Formula & Symmetry & Case & Method & Remark & Highest zone-center phonon frequency [cm⁻¹] & lab value \\
\hline
trigonal GeBi$_{4}$Te$_{7}$ & P-3m1 & - & DFT-LDA & without LO-TO splitting & 151 & - \\
TaRuRh2 & P4/mmm & - & hybrid DFT (HSE06) & without LO-TO splitting & 230 & - \\
trigonal MgInP & P3m1 & - & PET-OMat-S (machine-learned potential) & without LO-TO splitting & 239 & - \\
rhombohedral Pb$_{5}$SSe$_{2}$Te$_{2}$ & R-3m & - & DFT (PBEsol) & without LO-TO splitting & 194 & - \\
trigonal InSiTe$_{3}$ & P-31m & -1.6% uniaxial strain along [1-100] & rVV10 & without LO-TO splitting & 455 & - \\
tetragonal Sr$_{4}$CoAu & P4/mmm & - & DFT (PBEsol) & without LO-TO splitting & 139 & - \\
trigonal BaPBiO$_{6}$ & P312 & - & DFT (PBEsol) & without LO-TO splitting & 694 & - \\
orthorhombic Au$_{4}$AgSn$_{3}$ & Pmm2 & -2% uniaxial strain along [001] & DFT (PBEsol) & without LO-TO splitting & 174 & - \\
monoclinic Ta$_{2}$WO$_{8}$ & Cm & - & DFT (PBEsol) & without LO-TO splitting & 981 & - \\
orthorhombic InAlB$_{2}$P$_{4}$ & Pmm2 & at 2.5 GPa & hybrid DFT (HSE06) & without LO-TO splitting & 690 & - \\
AlB3N4 & P-4m2 & -1.5% uniaxial strain along [110] & DFT (PBEsol) & without LO-TO splitting & 1169 & - \\
orthorhombic W$_{2}$NbIr & Ama2 & - & DFT (PBEsol) & without LO-TO splitting & 310 & - \\
Ba2ZnAgN & P4/mmm & - & SevenNet-0 (machine-learned potential) & without LO-TO splitting & 561 & - \\
CdSn2As2 & R-3m & +1.5% shear strain between [11-20] and [1-100] & DFT (PBEsol) & without LO-TO splitting & 177 & - \\
Cu5Ga & Cmmm & - & PET-OMat-S (machine-learned potential) & without LO-TO splitting & 222 & - \\
monoclinic Al$_{2}$BiSbTe$_{4}$ & P2/m & at 2 GPa & DFT (r2SCAN) & without LO-TO splitting & 256 & - \\
rhombohedral Nb$_{2}$AlC & R-3m & +3% biaxial strain in the (0001) plane, other dimensions held & DFT (r2SCAN) & without LO-TO splitting & 601 & - \\
tetragonal LiCo$_{2}$GaSe$_{4}$ & I-42m & - & hybrid DFT (HSE06) & without LO-TO splitting & 351 & - \\
orthorhombic Hf$_{2}$CrN$_{3}$ & Immm & - & MACE-MPA-0 (machine-learned potential) & without LO-TO splitting & 510 & - \\
LaPtSb & F-43m & - & DFT (r2SCAN) & without LO-TO splitting & 152 & - \\
monoclinic Ag$_{2}$SiSe$_{3}$ & P2$_{1}$/c & - & PET-OMat-S (machine-learned potential) & without LO-TO splitting & 438 & - \\
tetragonal Sr$_{4}$SbTe$_{2}$Cl & I4/mmm & +2.4% biaxial strain in the (100) plane & DFT (r2SCAN) & without LO-TO splitting & 145 & - \\
zinc-blende SiGe & F-43m & at 3 GPa & DFT (PBEsol) & without LO-TO splitting & 421 & Si0.5Ge0.5 (diamond-type random alloy, Fd-3m): highest zone-centre phonon = 490 cm⁻¹ (film, 300 K, Raman scattering) \\
trigonal Mg$_{2}$Zn$_{2}$SSe$_{3}$ & P3m1 & -1% uniaxial strain along [11-20] & DFT (PBEsol) & without LO-TO splitting & 368 & - \\
trigonal MgCdZnO$_{3}$ & P3m1 & - & PET-MAD-S 1.6 (machine-learned potential) & without LO-TO splitting & 599 & - \\
CuBC4N4 & P-43m & - & DFT (PBEsol) & without LO-TO splitting & 2294 & - \\
Lu2IClBr4 & P1 & - & r2SCAN+D3(BJ) & without LO-TO splitting & 241 & - \\
orthorhombic Sn$_{2}$Pb$_{2}$CGe$_{3}$ & Pmm2 & - & HISS & without LO-TO splitting & 452 & - \\
tetragonal AgCu$_{5}$ & P4/mmm & -0.75% uniaxial strain along [110] & DFT (r2SCAN) & doubtful: the k-mesh, or the interpolation on it, may be too coarse; without LO-TO splitting & 246 & - \\
rhombohedral Ca$_{2}$GaIO$_{6}$ & R3 & - & DFT (r2SCAN) & without LO-TO splitting & 715 & - \\
orthorhombic dipotassium monoxide & Pnma & - & DFT (r2SCAN) & without LO-TO splitting & 331 & - \\
rhombohedral Bi$_{3}$AsSe$_{3}$Te$_{3}$ & R3m & - & rVV10 & without LO-TO splitting & 175 & - \\